Computed values

Within DFT (PBE), rhombohedral Ga4AsSb3 (space group R3m, #160) is found to have a lattice constant a of 4.318 Å and a lattice constant c of 42.27 Å.
As measured, ZrO2 (P21/c) has a = 5.148, b = 5.203, c = 5.316 Å (on the paper's own axes) and a density of 5.65 g/cm³ (monoclinic). monoclinic ZrO2 (space group P21/c) was studied in DFT (PBEsol), where its lattice constant a equals 5.128 Å, its lattice constant b equals 5.212 Å, its lattice constant c equals 5.295 Å, its density equals 5.866 g/cm³, its mean distance to the nearest neighbour equals 2.082 Å and its β of the conventional cell equals 99.61 °.
Experiment gives HfO2 (P21/c) a = 5.117, b = 5.175, c = 5.291 Å (on the paper's own axes) and a density of 10.108 g/cm³ (monoclinic, baddeleyite type, 298 K, X-ray density). Within DFT-LDA, monoclinic HfO2 (space group P21/c, #14) is found to have a lattice constant a of 5.052 Å, a lattice constant b of 5.141 Å, a lattice constant c of 5.209 Å, a density of 10.48 g/cm³, a mean distance to the nearest neighbour of 2.059 Å and a β of the conventional cell of 99.53 °.
Within DFT (PBEsol), HfNbO4 (space group I-4m2) is found to have a lattice constant a of 3.965 Å, a lattice constant c of 10.20 Å, a density of 6.944 g/cm³, a mean distance to the nearest neighbour of 2.035 Å and a shortest distance between two atoms of 2.029 Å.
A Li_Mg center (site 3 of 3) in orthorhombic Mg3ZnO4 (space group Pmm2, #25) (+0.75% biaxial strain in the (010) plane ({0001} of the parent hexagonal lattice), 16.7% Li doping) was studied in DFT (PBEsol), where its lattice constant a equals 3.518 Å, its lattice constant b equals 4.138 Å, its lattice constant c equals 6.070 Å, its mean distance from the doped site to its 5 nearest neighbours equals 2.086 Å and its change in volume per atom equals -1.657 %.
A Ca_Y center in rhombohedral Y2ScGaN4 (space group R-3m, #166) (with 25% calcium) was studied in r2SCAN meta-GGA, where its lattice constant a equals 3.307 Å, its lattice constant c equals 31.78 Å, its mean distance from the doped site to its 6 nearest neighbours equals 2.473 Å and its change in volume per atom equals 0.266 %.
An O_N center (next to 4 In, 1 Sc and 1 Y) in tetragonal YScInN3 (space group I4mm, #107) (with 16.7% oxygen) was studied in DFT (PBEsol), where its lattice constant a equals 3.336 Å, its lattice constant c equals 13.93 Å, its mean distance from the doped site to its 6 nearest neighbours equals 2.358 Å and its change in volume per atom equals 1.073 %.
Within DFT (PBEsol), monoclinic GaAl3O6 (space group Cm, #8) is found to have a lattice constant a of 11.96 Å, a lattice constant b of 2.958 Å and a lattice constant c of 5.678 Å.
In experiments on Re7B3 (P63mc), a = 7.5, c = 4.88 Å (hexagonal). Within r2SCAN meta-GGA, hexagonal Re7B3 (space group P63mc, #186) is found to have a lattice constant a of 7.503 Å and a lattice constant c of 4.886 Å.
A Cd_Al center in orthorhombic ZrAlB4 (space group Pmmm, #47) (+1% biaxial strain in the (001) plane ({10-10} of the parent hexagonal lattice), 25% Cd doping) was studied in DFT (PBE), where its lattice constant a equals 3.143 Å, its lattice constant b equals 3.458 Å, its lattice constant c equals 5.344 Å, its mean distance from the doped site to its 12 nearest neighbours equals 2.553 Å and its change in volume per atom equals 0.849 %.
Within DFT (PBE), orthorhombic IrNiSi2 (space group Pmm2, #25) is found to have a lattice constant a of 2.914 Å, a lattice constant b of 3.543 Å and a lattice constant c of 14.93 Å.
tetragonal MnPtNi6 (space group P4/mmm, #123) was studied in DFT (PBE), where its lattice constant a equals 3.610 Å, its lattice constant c equals 7.248 Å, its density equals 10.59 g/cm³, its mean distance to the nearest neighbour equals 2.532 Å and its mean distance from Pt to its 12 nearest neighbours equals 2.578 Å.
trigonal Ga2PAs (space group P3m1, #156) was studied in DFT (PBEsol), where its lattice constant a equals 3.909 Å, its lattice constant c equals 6.447 Å, its density equals 4.776 g/cm³, its mean distance to the nearest neighbour equals 2.382 Å and its shortest distance between two atoms equals 2.364 Å.
Within r2SCAN meta-GGA, HgZnS2 (space group R3m) is found to have a lattice constant a of 3.977 Å, a lattice constant c of 19.84 Å, a density of 6.050 g/cm³, a mean distance to the nearest neighbour of 2.387 Å and a shortest distance between two atoms of 2.313 Å.
Al substituting for Si (site 1 of 2) in HfZrSi2O8 (space group I-4m2) (1 in 6) was studied in DFT (PBE), where its lattice constant a equals 6.658 Å, its lattice constant c equals 6.073 Å, its mean distance from the doped site to its 4 nearest neighbours equals 1.742 Å and its change in volume per atom equals 1.190 %.
Within DFT (PBE), orthorhombic CdZn4STe4 (space group Imm2, #44) is found to have a lattice constant a of 4.343 Å, a lattice constant b of 21.54 Å, a lattice constant c of 6.131 Å, a density of 5.305 g/cm³, a mean distance to the nearest neighbour of 2.571 Å and a shortest distance between two atoms of 2.370 Å.
Within r2SCAN meta-GGA, a N_C center (next to 6 Ta) in trigonal TiTa3Al2C2 (space group P3m1, #156) (site fraction 1/8) is found to have a lattice constant a of 3.061 Å, a lattice constant c of 13.91 Å, a mean distance from the doped site to its 6 nearest neighbours of 2.175 Å and a change in volume per atom of -0.361 %.
A S_As center in monoclinic K2Mg2SbAs (space group C2/c, #15) (site fraction 1/4) was studied in r2SCAN meta-GGA, where its lattice constant a equals 9.393 Å, its lattice constant b equals 16.11 Å, its lattice constant c equals 6.648 Å, its mean distance from the doped site to its 4 nearest neighbours equals 2.623 Å and its change in volume per atom equals 1.244 %.
Within PBE+D3(BJ), trigonal HfSn3S7Se (space group P3m1, #156) is found to have a lattice constant a of 3.670 Å and a lattice constant c of 23.33 Å.
Within DFT (PBE), tetragonal YScCo4B4 (space group P4/mmm, #123) is found to have a lattice constant a of 3.513 Å and a lattice constant c of 8.957 Å.
In the lab, BeO (P63mc) shows a = 2.69, c = 4.39 Å (wurtzite, 293 K) and a density of 3.02 g/cm³ (bromellite). Within DFT (PBEsol), wurtzite BeO (space group P63mc, #186) is found to have a lattice constant a of 2.696 Å, a lattice constant c of 4.378 Å, a density of 3.014 g/cm³, a mean distance to the nearest neighbour of 1.646 Å and a shortest distance between two atoms of 1.646 Å.
Within DFT (PBE), an In_Ge center (next to 1 Ge and 3 Sn) in rhombohedral SnGe3 (space group R3m, #160) (site fraction 1/21) is found to have a lattice constant a of 4.249 Å, a lattice constant c of 21.05 Å, a mean distance from the doped site to its 4 nearest neighbours of 2.725 Å and a change in volume per atom of 1.566 %.
Within r2SCAN meta-GGA, a F_O center (site 3 of 3) in orthorhombic BaSrZr2O6 (space group Imm2, #44) (with 16.7% fluorine) is found to have a lattice constant a of 5.922 Å, a lattice constant b of 8.464 Å, a lattice constant c of 5.897 Å, a mean distance from the doped site to its 2 nearest neighbours of 2.261 Å and a change in volume per atom of 2.438 %.
monoclinic ZnSnO3 (space group C2/m, #12) was studied in DFT (PBE), where its lattice constant a equals 11.42 Å, its lattice constant b equals 3.256 Å, its lattice constant c equals 8.430 Å, its density equals 5.414 g/cm³, its mean distance to the nearest neighbour equals 2.007 Å and its β of the conventional cell equals 114.7 °.